formula & space group & functional & average volume per atom [Å³ per atom] & measured \\
\hline
YbTaO$_3$ & Pnma & r2SCAN & 12 & - \\
Cs$_3$Pt$_2$ & R$\bar{3}$c & r2SCAN+rVV10 & 31 & - \\
YCoC$_2$H & Amm2 & PBE & 10 & - \\
Li$_2$MgPb & Fm$\bar{3}$m & PBE & 20 & volume = 19.49 Å³/atom (diffraction) \\
CaYScO$_4$ & P4$_1$22 & r2SCAN+U & 14 & - \\
strontium calcium niobium nitride (Sr2CaNbN3) & P2_1/m & r2SCAN & 19 & - \\
Al$_2$CrMoO$_6$ & R3 & HSE06 & 10 & - \\
Cs3PtO3I & P63/m & r2SCAN & 32 & - \\